Simulation summary

DFT-PBEsol predicts that La<sub>4</sub>Pb<sub>2</sub>O (lanthanum lead oxide) (space group I4/mmm) has a volume of 29.1 Å³ per atom.

r²SCAN+D3(BJ) gives xenon (space group Im-3m) a volume of 62.9 Å³ per atom.

DFT-PBEsol predicts that TlCdCrI<sub>6</sub> (thallium cadmium chromium iodide) (space group P312) has a volume of 38.0 Å³ per atom.

MACE-MPA-0+D3(BJ) (machine-learned potential) predicts that HgI (space group I4/mmm) (at 0.5 GPa) has a volume of 35.1 Å³ per atom. Experiment gives HgI (I4/mmm) at ambient pressure a volume of 34.92 Å³/atom (150 K, diffraction).

DFT (r2SCAN) gives C<sub>3</sub>Si<sub>7</sub> (space group Cm) ((001) biaxial strain, ε = +1.6%) a volume of 13.9 Å³ per atom.

DFT-PBEsol predicts that Zn<sub>2</sub>In<sub>2</sub>GaGe (zinc indium gallium germanide) (space group P1) ((001) biaxial strain, ε = +1.6%) has a volume of 19.9 Å³ per atom.

PET-OMat-S (machine-learned potential) predicts that Sc<sub>2</sub>Co<sub>2</sub>Ge<sub>3</sub> (scandium cobalt germanide) (space group Cmcm) has a volume of 15.9 Å³ per atom.

HSE06+D3 predicts that PtSn<sub>2</sub>S<sub>3</sub>Se<sub>3</sub> (space group P3m1) ((0001) biaxial strain, ε = +1.6%) has a volume of 23.5 Å³ per atom.